Computed values

formula	symmetry	case	theory	result	experimental value
hcp strontium	-	-	DFT-PBEsol	volume 52.3 Å³/atom	Sr (Fm-3m): volume 56.32 Å³/atom (diffraction)
SnGeSi4	P-1, no. 2	-1.5% uniaxial strain along [010]	GFN1-xTB (tight binding)	volume 23.6 Å³/atom	-
RuCo2NiSi8	Cmmm, no. 65	at 2.5 GPa	DFT-PBEsol	density of states within about 0.4 eV of the Fermi level 0.320 states/eV per atom	-
hexagonal barium diiodide	-	-	DFT-PBE	volume 43.0 Å³/atom	BaI2 (Pnma): volume 42.18 Å³/atom (diffraction)
ReWTe4	-	nanosheet	WC	calculated band gap 0.00 eV	-
SnSi3O8	Cmmm	-	DFT (LDA)	hole mass (harmonic mean over directions) 1.389 m_e	-
Ge2Au2Te5	P-3m1	P-3m1 order with 29% unlike pairs	DFT-PBEsol	lattice constant a 4.145 Å; lattice constant c 14.98 Å; density 8.769 g/cm³; mean distance to the nearest neighbour 2.865 Å	-
Cd2BiBr	P3m1, no. 156	-	DFT (LDA)	density of states within about 0.2 eV of the Fermi level 0.196 states/eV per atom; mean Fermi velocity 4.419 10⁵ m/s	-
SnGeSe2	R-3m	-	DFT-PBE	volume 25.1 Å³/atom	-
Y3GaO6	Cmc21, no. 36	+0.5% uniaxial strain along [001]	DFT-PBEsol	longest distance from Ga to its first shell of neighbours 1.878 Å; mean transverse strain -0.134 %	-
Ba2SrHf3O9	Cmmm, no. 65	-	HSEsol	calculated band gap 5.08 eV	-
Ge2PbSiN4	I-4, no. 82	-	DFT-r2SCAN	volume 13.5 Å³/atom	-
Sn2Te3S	R-3m, no. 166	-	DFT-r2SCAN	calculated band gap 0.00 eV	-
KNaI2	R-3m, no. 166	-1.5% biaxial strain in the (0001) plane	r2SCAN0	calculated smallest direct gap 5.926 eV	-
Hf4AlN3	P63/mmc, no. 194	-	DFT-PBEsol	volume 13.3 Å³/atom	-
zinc-blende beryllium monosulfide	-	-	DFT-PBE	volume 14.5 Å³/atom	-
dichromium tritelluride (Cr2Te3)	R-3, no. 148	-	DFT-PBEsol	magnetic moment 1.21 μB/atom	CrTe1.5 (alloy, P-31c): saturation moment per atom 0.72 μB (5 K, magnetisation isotherm)
Mo2S2SeTe	P3m1	-	optB86b-vdW	density of states within about 0.4 eV of the Fermi level 0.080 states/eV per atom	-
InAlAsP	P3m1, no. 156	-	MACE-MPA-0 (machine-learned potential)	volume 24.9 Å³/atom	-
silver chromium dioxide (AgCrO2)	P2/m, no. 10	-	PBEsol+U	calculated band gap 1.70 eV	AgCrO2 (R-3m): band gap 1.68 eV
6H-carborundum	-	started as P63mc	GW (G0W0 from PBE)	calculated band gap 2.91 eV	band gap 2.86 eV (6H, 300 K)
α-magnesium dihydride	-	-	PBE0	calculated band gap 5.60 eV	-
SnSi5C6	P3m1, no. 156	at 6 GPa	DFT-PBE	hole mass (harmonic mean over directions) 0.574 m_e	-
Pb2ZnS2Te	I4mm, no. 107	-	DFT (LDA)	calculated band gap 0.00 eV	-
TaNbAsP	Imm2, no. 44	-1.5% biaxial strain in the (001) plane	DFT-PBE	calculated band gap 0.00 eV	-
GaAl3O6	R3, no. 146	-2% uniaxial strain along [11-20]	DFT-PBEsol	energy relative to the unstrained cell 4.228 meV/atom; uniaxial stress, positive in tension -7.358 GPa	-
Ag2InN2I	I-4m2, no. 119	+0.5% biaxial strain in the (001) plane	DFT-PBEsol	strain normal to the (001) plane -0.497 %	-
corundum-type diindium trioxide	R-3c, no. 167	+4.5% shear strain between [1-100] and [0001]	DFT-PBEsol	energy relative to the unstrained cell 4.805 meV/atom; shear stress 2.658 GPa	-
CuZnO2	P3m1	-	DFT-PBEsol	density of states within about 0.2 eV of the Fermi level 0.718 states/eV per atom	-
TaWMo2C4	P-6m2, no. 187	+3% uniaxial strain along [1-100], other dimensions held	DFT-PBEsol	density of states within about 0.2 eV of the Fermi level 0.304 states/eV per atom; energy relative to the unstrained cell 11.18 meV/atom; uniaxial stress, positive in tension 10.71 GPa	-
TiPdSi2	Pmc21, no. 26	-2.4% uniaxial strain along [001]	DFT-r2SCAN	volume 14.6 Å³/atom	-
manganese gallium nitride (Mn3GaN)	Pm-3m, no. 221	-	DFT-PBEsol	magnetic moment 0.57 μB/atom	-